Simulation summary

At the r²SCAN+D3(BJ)-ATM+SOC level, an Au-for-Cu substitution (AuCu) in HfCuSn in No. 157 (sublattice concentration 1/9) shows a density of electronic states g(E) within roughly 0.4 eV on either side of the Fermi level of 0.425 states/eV per atom.
At the PBEsol level, the (100) face of Ti6RhCu in No. 139 (d_slab = 10.6 Å) shows a workfunction of 4.12 eV.
According to PBEsol, the (001) face of PbSeO4 in No. 14 (d_slab = 10.5 Å) has a theoretical VBM–CBM gap of 3.34 eV. Measurements on bulk PbSeO4 (P21/c) find a band gap of 4.3 eV (powder, diffuse reflectance).
According to r2SCAN, the (110) face of Ti4MnRh3 in No. 123 (d_slab = 4.2 Å) has a theoretical VBM–CBM gap of 0.00 eV.
At the PBEsol level, a Ge-for-Al substitution (GeAl) in BeLa3AlS7 in No. 173 (sublattice concentration 1/4) shows a total spin moment ms of the cell of 0.989 μ_B and a largest on-site spin moment of 0.195 μ_B.
At the LAK level, a Ge-for-Sb substitution (GeSb) in NaBeSb in No. 194 (sublattice concentration 1/8) (remark: doubtful: the moment doesn't fit the electron count, so bands are partly filled on this k-mesh) shows a total spin moment ms of the cell of 0.552 μ_B and a largest on-site spin moment of 0.100 μ_B.
According to HSE06, the (110) face of CoPS in No. 31 (d_slab = 13.3 Å) has a theoretical VBM–CBM gap of 0.93 eV. In experiments on bulk CoPS (pyrite-type derivative, tetragonal), the band gap is 0.4 eV (298 K).
According to BEEF-vdW, Fr2WBr6 in No. 225 has an atomic volume of 39.9 Å³ per atom.
According to r²SCAN+rVV10, Fe substituting for Ge in NiIn2GeO6 in R3 (1 in 4) has a total spin moment ms of the cell of 12 μ_B and a largest on-site spin moment of 3.738 μ_B.
At the vdW-DF level, CdInPSe in No. 160 shows a hole effective mass (harmonic mean over directions) of 0.137 m₀.
According to PBEsol, a Cr-for-Mo substitution (Cr_Mo) in VMo2S4 in No. 2 (sublattice concentration 1/8) has a substitution energy E_sub of 0.26 eV.
According to PBEsol, Sc5GaTe4 in I4/m has a min. optical phonon freq. at Γ (imag. as negative) of 58.42 1/cm.
At the MACE-MPA-0 (machine-learned potential) level, the (100) face of PtAl3 in No. 62 (d_slab = 10.2 Å) shows a surface energy of 1.44 J/m2.
At the HSE06 level, the (101) face of Zr4CoGa in No. 124 (d_slab = 4.1 Å) shows a theoretical VBM–CBM gap of 0.00 eV.
At the r2SCAN level, a neutral O vacancy (site 2 of 4) in BaLaFeBiO6 in Cm (30-atom cell) shows a density of electronic states g(E) within roughly 0.4 eV on either side of the Fermi level of 0.108 states/eV per atom, a spin polarisation in the vicinity of the Fermi level of 38.28 %, a total spin moment ms of the cell of 12.03 μ_B and a largest on-site spin moment of 3.816 μ_B.
At the r2SCAN level, a neutral Se vacancy (site 1 of 2) in In4SbSe3 in I4/mmm (32-atom cell, from the pure elements) shows a formation energy E_f of 1.89 eV.
At the LDA level, the (110) face of IrNi3CuAl5 in No. 99 (d_slab = 6.2 Å) shows a workfunction of 4.81 eV.
According to vdW-DF2, Ag substituting for Au in Fe2RhAu in P4/mmm (1 in 8) has a density of electronic states g(E) within roughly 0.4 eV on either side of the Fermi level of 0.916 states/eV per atom, a spin polarisation in the vicinity of the Fermi level of -35.63 %, a total spin moment ms of the cell of 51.46 μ_B and a largest on-site spin moment of 2.792 μ_B.
At the PET-OMAD-S (machine-learned potential) level, a Sn-for-Mo substitution (SnMo) (10-fold site) in MoAl4 in No. 8 (sublattice concentration 1/6) shows a substitution energy E_sub of 2.78 eV.
At the LDA level, the (010) face of HfTiMo2N4 in No. 12 (d_slab = 7.2 Å) shows a density of electronic states g(E) within roughly 0.2 eV on either side of the Fermi level of 0.560 states/eV per atom.
At the WC level, the (11-20) surface of Ti2PtCuAl2 in P-6m2 (8.7 Å film) (remark: doubtful: it includes the strain energy of another functional's geometry) shows a surface energy of 1.93 J/m2.
According to rev-vdW-DF2, the (010) face of Sr8RhAu2 in No. 12 (d_slab = 9.6 Å) (remark: doubtful: it includes the strain energy of another functional's geometry) has a surface energy of 0.43 J/m2.
At the mBEEF level, neutral H at an interstitial site (H_i) in Ta2AlC in No. 160 (calculated in a cell of 28 atoms) shows a density of electronic states g(E) within roughly 0.4 eV on either side of the Fermi level of 0.303 states/eV per atom.
According to HSE06, an In-for-Sn substitution (InSn) in SnGe3SeTe3 in No. 6 (sublattice concentration 1/4) (remark: doubtful: it includes the strain energy of another functional's geometry) has a substitution energy E_sub of 0.03 eV.